{"formula": "GdCd3", "sg": "P63/mmc", "xc": "PBEsol", "volume [Å³/atom]": 22.8}
{"formula": "tetragonal TiZrAs", "sg": "I4/mmm, no. 139", "xc": "PET-OMAD-S (machine-learned potential)", "volume [Å³/atom]": 17.2}
{"formula": "rhombohedral TlCaSCl", "sg": "R3m, no. 160", "xc": "r2SCAN+rVV10", "volume [Å³/atom]": 27.5}
{"formula": "rhombohedral NbKO₃", "xc": "PBEsol", "volume [Å³/atom]": 12.8, "expt.": "NbKO3 (P4mm): volume 12.98 Å³/atom (diffraction)"}
{"formula": "In6PAs5", "sg": "Cm", "xc": "GFN1-xTB (tight binding)", "volume [Å³/atom]": 27.8}
{"formula": "MgZnTe2", "sg": "Pna21", "xc": "r2SCAN+D3(BJ)-ATM", "volume [Å³/atom]": 30.7}
{"formula": "tetragonal Ag₂CuAu", "sg": "P4/mmm, no. 123", "xc": "EAM (force field)", "volume [Å³/atom]": 15.8}
{"formula": "orthorhombic CaCs₂ClI₃", "sg": "Immm, no. 71", "xc": "PET-OMAD-S (machine-learned potential)", "volume [Å³/atom]": 44.3}